First-principles data

compound	space group	case	method	remark	result	measured
Zr2GaAl3	R-3m	-	PET-MAD-S 1.6 (machine-learned potential)	-	bulk modulus 111 GPa	-
Rh3La2Ge	R-3m	-	DFT-PBEsol	-	elastic constant C33 264.4 GPa; elastic constant C44 13.35 GPa; Poisson's ratio (Hill average) 0.376	-
ZrLiKF6	P312	-	DFT-r2SCAN	-	static dielectric constant 5.8	-
K2GeBr4	C2/m	+1% biaxial strain in the (001) plane	DFT (LDA)	-	volume 29.5 Å³ per atom	-
Al3In5N8	Cm	-	DFT-HSE06	-	volume 13.4 Å³ per atom	-
W5Ag	Cmmm	-	EAM (force field)	-	bulk modulus 255 GPa	-
In4Se5S	Cm	uniaxial strain ∥ [010]: -2.4%	HSE06+D3(BJ)	-	calculated smallest direct gap 1.369 eV; energy relative to the unstrained cell 4.351 meV/atom; uniaxial stress, positive in tension -2.435 GPa	-
Y2Si3	Fdd2	lattice fixed to that of Sc2Si3	DFT-r2SCAN	-	mean distance to the nearest neighbour 2.547 Å; mean distance from the Y site to its 9 nearest neighbours 2.877 Å	-
Ni2Ge	P63/mmc	-	r²SCAN+rVV10	-	density of states within about 0.2 eV of the Fermi level 0.577 states/eV per atom	-
Hf4SbAs3Bi4	I4mm	-	DFT-PBEsol	doubtful	density of states within about 0.4 eV of the Fermi level 0.263 states/eV per atom	-
In5Al3P8	Cm	-	MACE-MPA-0 (machine-learned potential)	without LO-TO splitting	highest zone-center phonon 417 cm⁻¹	-
AcNaSbH	P-6m2	uniaxial strain ∥ [0001]: +1%	DFT-HSE06	-	mean transverse strain -0.129 %	-
SnPb2MgS4	P2/m	under uniaxial strain of +2.4% in the [100] direction, other dimensions fixed	HISS	-	calculated smallest direct gap 0.417 eV	-
Ga4InAs4P	Imm2	-	DFT-PBEsol	-	formation energy -0.29 eV per atom	-
Ag2HfP2	P-3m1	-	DFT-r2SCAN	-	density 8.255 g/cm³; mean distance to the nearest neighbour 2.579 Å; lattice constant a 3.970 Å; lattice constant c 6.724 Å; mean distance from the Ag site to its 4 nearest neighbours 2.614 Å	-
AlBN2	Pm	(100)-plane biaxial strain: +1.5%, cell clamped out of plane	rev-vdW-DF2	-	energy relative to the unstrained cell 6.785 meV/atom; mean in-plane stress, positive in tension 7.475 GPa	-
GaAgZr6	Pm-3	-	DFT-r2SCAN	-	lattice constant a 5.515 Å; density 7.175 g/cm³; mean distance to the nearest neighbour 2.839 Å	-
VW2	C2/m	-	SevenNet-0 (machine-learned potential)	-	shear modulus (Hill average) 35.21 GPa; Young's modulus (Hill average) 101.4 GPa; Poisson's ratio (Hill average) 0.439; longitudinal speed of sound in a polycrystal 4.633 km/s; transverse speed of sound in a polycrystal 1.524 km/s; elastic Debye temperature 208.1 K	-
Ti2Se3	R-3c	-	PBEsol+DMFT	-	calculated band gap 0.00 eV	-
Sn4S2Se5Te	P3m1	-	rVV10	-	lowest optical phonon at the zone centre (negative if imaginary) 15.44 cm⁻¹	-
hexagonal close-packed Ti	-	-	vdW-DF-cx	-	volume 16.9 Å³ per atom	volume 17.66 Å³/atom (diffraction)
PbSi5	Imm2	-	DFT-r2SCAN	-	shear modulus (Hill average) 53.67 GPa; Young's modulus (Hill average) 131.2 GPa; Poisson's ratio (Hill average) 0.223; longitudinal speed of sound in a polycrystal 5.961 km/s; transverse speed of sound in a polycrystal 3.560 km/s; elastic Debye temperature 414.2 K	-
Te2Se	R3m	under 1.5 GPa	rev-vdW-DF2	without LO-TO splitting	highest zone-center phonon 198 cm⁻¹	-
Ta4TiVN6	P-6	-	PBEsol+DMFT	-	calculated band gap 0.00 eV	-